Calculations on BaIrH6 (R-3m) with HSE06 yield a total magnetic moment per atom of 0.12 μB/atom.

With r2SCAN+D3(BJ), we obtain for Br₄VZn (C2/m) (remark: not the ground state) a total magnetic moment per atom of 0.50 μB/atom.

With r2SCAN+rVV10, we obtain for RuPdNi2 (P4/mmm) (on the lattice of MnPdNi2) a total magnetic moment per atom of 1.05 μB/atom.

Calculations on CoPt₈ (I4/mmm) (biaxially strained by -0.75% in the (001) plane) with PBEsol yield a total magnetic moment per atom of 0.43 μB/atom.

With r2SCAN+D3(BJ), we obtain for HfS₃Se₅V₃ (P3m1) (lattice parameters set to HfSn₃S₃Se₅ values) a total magnetic moment per atom of 0.27 μB/atom.

With r²SCAN, we obtain for TaVMn4Ga2 (I4/mmm) (remark: doubtful) a total magnetic moment per atom of 1.02 μB/atom.

With r2SCAN+rVV10, we obtain for CaCoO₆Pt (P312) (lattice parameters set to CaIrPtO₆ values) a total magnetic moment per atom of 0.33 μB/atom.

With r²SCAN, we obtain for MgFe2O3 (C2/m) (at 4.5 GPa) (remark: not the ground state) a total magnetic moment per atom of 0.00 μB/atom.

Calculations on GaGd₃O (P4̄m2) (lattice parameters set to Gd₃AlO values) with HSE06 yield a total magnetic moment per atom of 0.00 μB/atom.

Calculations on ZrV2S4Se2 (P-3m1) (-0.75% biaxial strain in the (0001) plane) with rVV10+SOC yield a total magnetic moment per atom of 0.23 μB/atom.

Calculations on L10 iron platinum (pressure: 6 GPa) with OFR2 yield a total magnetic moment per atom of 1.62 μB/atom. When FePt (P4/mmm) at ambient pressure is measured, the net moment is 1.7 μB/atom.

Calculations on CoCuPd₈ (Cmmm) with SOGGA yield a total magnetic moment per atom of 0.42 μB/atom.